Computed values

HSE06+D3(BJ) gives the (0001) surface of In2S3 (space group R-3c) (8.8 Å film) a calculated energy band gap of 2.74 eV. Experiment gives bulk In2S3 (I41/amd) a band gap of 2.12 eV (powder, optical characterisation).
LDA+U gives Sr$_{2}$CoMnO$_{5}$ (space group P4/mmm) (remark: doubtful) an electronic density of states near the Fermi level (within about 0.4 eV) of 0.360 states/eV per atom and a spin polarisation near the Fermi level of -56.84 %.
PBE+D3(BJ) predicts that a neutral Sn vacancy in beta-Sn3N4 (space group P63/m) (28-atom cell) has a total spin magnetic moment of the cell of 4.001 μB and a largest single-site spin moment (m$_{max}$) of 0.664 μB.
Stillinger-Weber (force field) predicts that ordered Hg$_{0.125}$Zn$_{0.875}$Se$_{0.5}$S$_{0.5}$ (space group Pm) has a shear modulus (VRH average) of 32.44 GPa, a VRH Young's modulus of 85.64 GPa, a Γ-point frequency of the computational cell's topmost phonon branch of 440.3 cm^-1 and an enthalpy of mixing ΔH$_{mix}$ from the Pm end members HgZn$_{7}$S$_{8}$ and HgZn$_{7}$Se$_{8}$ of 7.684 meV/atom.
r²SCAN gives the (110) surface of TiNbSi4 (space group F222) (4.1 Å film) a work function Φ of 4.12 eV.
LDA predicts that the L12 PtFe$_{3}$ (111) surface (space group Pm$\bar{3}$m) (8.6 Å film) has a magnetic moment of 2.12 μB/atom.
HSE06@PBE predicts that the ordered Ba$_{3}$Si$_{0.5}$Ge$_{0.5}$I$_{2}$ (010) surface (space group Fdd2) (7.1 Å film) has a calculated energy band gap of 0.97 eV.
GGA-PBE predicts that the (010) facet of zinc metatitanate (ZnTiO$_{3}$) (space group Pna2$_{1}$) (5.1 Å film) has a conduction band minimum below the vacuum level of 3.53 eV.
GGA-PBEsol gives the FeTeS (100) surface (space group Pmn2$_{1}$) (5.4 Å film) (remark: doubtful) an E$_{surf}$ of 1.21 J m⁻².
GGA-PBEsol gives the zinc-blende titanium carbide (110) surface (space group F$\bar{4}$3m) (10.0 Å film) a conduction band minimum below the vacuum level of 3.43 eV.
HSE06@PBE gives rutile-type zirconium dioxide a calculated energy band gap of 5.61 eV. Measurements on ZrO2 (phase not stated) find a band gap of 5.7 eV (approximate).
PBE+D3(BJ) predicts that a sheet of MgPb$_{3}$I$_{8}$ (space group P2/m) (1 layer) has a CBM effective mass of 0.29 mₑ.
LDA gives the Ti$_{2}$TaW$_{3}$ (11$\bar{2}$0) surface (space group P3m1) (9.0 Å film) an electronic density of states near the Fermi level (within about 0.2 eV) of 1.198 states/eV per atom.
r²SCAN predicts that MoSiC2 (space group P63mc) has a lowest ω$_{opt}$(Γ) (< 0 if imaginary) of 85.41 cm^-1.
GGA-PBE predicts that the (100) surface of alpha-cristobalite SiO2 (space group P41212) (10.2 Å film) has an E$_{surf}$ of 1.90 J m⁻². In experiments on SiO2 (phase not stated), the mean surface energy is 0.307 J/m² (silica).
GGA-PBEsol gives Hf$_{3}$VO$_{8}$ (space group C2/m) a magnetic moment of 0.08 μB/atom.
GGA-PBEsol gives the ordered PbS$_{0.5}$Se$_{0.5}$ (11$\bar{2}$0) surface (space group R$\bar{3}$m) (8.6 Å film) an ionization potential of 4.64 eV.
revPBE gives a neutral Ti vacancy in rock-salt titanium nitride (space group Fm$\bar{3}$m) (32-atom cell) an electronic density of states near the Fermi level (within about 0.4 eV) of 0.410 states/eV per atom.
B3LYP predicts that ordered Ba$_{0.5}$Sr$_{0.5}$TiO$_{3}$ (space group P4/mmm) has a calculated energy band gap of 3.57 eV. Experimentally, Ba0.5Sr0.5TiO3 (alloy, Pm-3m) has an optical gap of 3.96 eV (film).
PET-OMAD-S (machine-learned potential) gives TaNbC (space group Cm) an incompressibility of 246 GPa.
RPBE predicts that a neutral Co interstitial in CoNiSi4 (space group R-3m) (24-atom cell) has an electronic density of states near the Fermi level (within about 0.4 eV) of 0.216 states/eV per atom.
PBE+D3(BJ) predicts that a substitutional Al impurity at the Te site (3-fold site) in Te$_{6}$O$_{11}$Br$_{2}$ (space group Cmcm) (1 in 12) (remark: doubtful: the moment doesn't fit the electron count, so bands are partly filled on this k-mesh) has a total spin magnetic moment of the cell of 0.557 μB and a largest single-site spin moment (m$_{max}$) of 0.061 μB.
LDA predicts that a sheet of Ti2CTe2 (space group I4/mmm) (1 layer) has an electronic density of states near the Fermi level (within about 0.2 eV) of 0.864 states/eV per atom.
rVV10 gives neutral antisite Ga on the Ti sublattice in TiGa$_{3}$ (space group Pm$\bar{3}$m) (32-atom cell) an electronic density of states near the Fermi level (within about 0.4 eV) of 0.488 states/eV per atom.
MACE-MPA-0 (machine-learned potential) predicts that Zr$_{3}$NbW$_{2}$N$_{6}$ (space group Cm) has a Debye temperature derived from elastic moduli of 470.5 K.
LDA gives the ordered YSc$_{0.5}$In$_{0.5}$N$_{2}$ (11$\bar{2}$0) surface (space group R$\bar{3}$m) (5.0 Å film) an average distance from each atom to its closest neighbor of 2.155 Å, a separation of the film's two opposite outermost atomic planes of 3.355 Å and a smallest interatomic separation of 2.078 Å.
revPBE predicts that the neutral H interstitial in AsFe$_{2}$SbO$_{6}$ (space group R3m) (30-atom cell) has a calculated largest gap near E$_{F}$ of 0.486 eV and a calculated energy separation between the highest filled and lowest empty states of 0.000 eV.
GGA-PBE predicts that the Zr$_{2}$TiN$_{3}$ (001) surface (space group I4/mmm) (20.3 Å film) has an average distance from each atom to its closest neighbor of 2.179 Å, a separation of the film's two opposite outermost atomic planes of 18.02 Å and a smallest interatomic separation of 2.075 Å.
HSE06@PBE gives a sheet of ordered Mo$_{0.5}$W$_{0.5}$SSe (remark: doubtful) an ionization potential of 6.03 eV.
MACE-MPA-0 (machine-learned potential) gives a neutral Au vacancy (site 2 of 4) in AuAg$_{2}$ (space group Cm) (36-atom cell, Au-rich) a defect formation energy of 0.70 eV.
GGA-PBEsol gives MnNiP (space group P-62m) an electronic density of states near the Fermi level (within about 0.4 eV) of 0.646 states/eV per atom, a spin polarisation near the Fermi level of -47.33 % and a largest single-site spin moment (m$_{max}$) of 2.151 μB.
r2SCAN+D3(BJ) predicts that the CuZnSe$_{2}$ (11$\bar{2}$0) surface (space group R3m) (7.9 Å film) has an electronic density of states near the Fermi level (within about 0.2 eV) of 0.571 states/eV per atom.